Calculated properties

MoHfSe4 (#10), using the HfVSe4 cell parameters by PBE+D3(BJ) (remark: doubtful: the cells may be in different spin or electronic states, so their differences needn't come from the stated change) -> DOS within ~0.2 eV of E_F 0.606 states/eV per atom
WZrLi2O6 (#146) by PBE -> mean atomic volume 11.0 Å³ per atom
ordered Si0.5Ge0.125Sn0.375 (#160), (0001)-plane biaxial strain: -1.6% by PBE -> DOS within ~0.2 eV of E_F 0.203 states/eV per atom, E_strained − E_unstrained 4.749 meV atom⁻¹, mean in-plane stress σ_∥ (positive = tensile) -1.889 GPa
Nb2CS2, 2D form by PBE -> DOS within ~0.2 eV of E_F 0.273 states/eV per atom
BiSbO4 (#65) by SevenNet-l3i5+D3(BJ) (machine-learned potential) -> mean atomic volume 14.3 Å³ per atom [experiment: BiSbO4 (C2/c): volume = 12.86 Å³/atom (293 K, diffraction)]
AgZr (#166) by EAM (force field) -> relative energy vs. the P4/nmm polymorph 2.38 meV atom⁻¹
InGaAlN3 (P3m1) by B3LYP -> calculated minimum direct band gap 2.429 eV
ZnPbMgS3 (#44) by GLLB-SC -> electron effective mass 0.39 mₑ
SiC (P63/mmc) by PBEsol -> formation energy from the elements 0.43 eV per atom [experiment: SiC (phase not stated): formation enthalpy = -15 kcal/mol (298 K)]
Al7Cu3Co2Ru2 (#99) by PET-OMat-S (machine-learned potential) -> formation energy from the elements -0.45 eV per atom
ZrSiC2 (#8) by rVV10 -> calculated minimum direct band gap 0.674 eV
TaW3 (Fm-3m) by r2SCAN -> DOS within ~0.2 eV of E_F 0.371 states/eV per atom, average Fermi velocity 7.901 10⁵ m/s
MoSnTe4 (#11), under 1 GPa by PBE+D3(BJ) -> a-axis length 6.692 Å, cell length b 3.697 Å, cell length c 12.96 Å, mass density 7.644 g/cc, average nearest-neighbor distance 2.818 Å, minimum first-shell distance around Sn 2.884 Å
In3GaAl2N6 (P3m1), +1% biaxial strain in the (10-10) plane by HSE06@PBE -> calculated bandgap energy 1.12 eV
Al2In2BN5 (#160) by PBE -> mean atomic volume 11.8 Å³ per atom
NiMo3 (#221), using the Fe3Ni cell parameters by PET-OMat-S (machine-learned potential) -> G_VRH 200.8 GPa, E_VRH 552.0 GPa, elastic stiffness constant C11 842.3 GPa, elastic stiffness constant C12 675.9 GPa, elastic stiffness constant C44 357.1 GPa, Poisson's ratio (Hill) 0.374